Computed values

Formula & Space group & Case & Theory & Remark & Volume [Å^3/atom] & lab value \\
\hline
LiO & C2/m & at 6 GPa & PET-MAD-S 1.6 (machine-learned potential) & - & 8.2 & LiO (P63/mmc) at ambient pressure: volume 8.47 Å³/atom (diffraction) \\
TaNiCuSi$_2$ & I$\bar{4}$m2, No. 119 & - & HISS & - & 12.8 & - \\
In5As3S2O & Pmm2 & - & r²SCAN & - & 28.1 & - \\
In$_2$MnZnF$_6$ & Fm$\bar{3}$m, No. 225 & (110) in-plane biaxial strain of +1% & HSE & - & 15.1 & - \\
ordered Mg$_{0.25}$Cd$_{0.75}$F$_2$ & Immm, No. 71 & - & TM & - & 14.2 & - \\
Mn5Fe & Cmmm & - & GGA-PBEsol & doubtful & 10.6 & - \\
YZn$_2$Ge & P4/mmm, No. 123 & (001) in-plane biaxial strain of +2.4% & GGA-PBEsol & - & 18.7 & - \\
SrCu$_2$Te$_2$ & I4/mmm, No. 139 & - & r²SCAN & - & 24.4 & - \\
Ca$_3$SiO & Imma, No. 74 & (001) in-plane biaxial strain of +1% & r2SCAN+D3(BJ) & - & 20.7 & unstrained Ca3SiO (Pnma): volume 20.98 Å³/atom (diffraction) \\
MgAlAsO & Pca2$_1$, No. 29 & - & MACE-MPA-0 (machine-learned potential) & - & 17.1 & - \\
ordered Cs$_{0.25}$Li$_{0.75}$Br & Pm$\bar{3}$m, No. 221 & - & AM05 & - & 32.2 & - \\
4H-ZnS & P6$_3$mc, No. 186 & +1.2% [11$\bar{2}$0] uniaxial strain & AM05 & - & 19.5 & unstrained ZnS (4-layer polytype, P63mc): volume 19.81 Å³/atom (diffraction) \\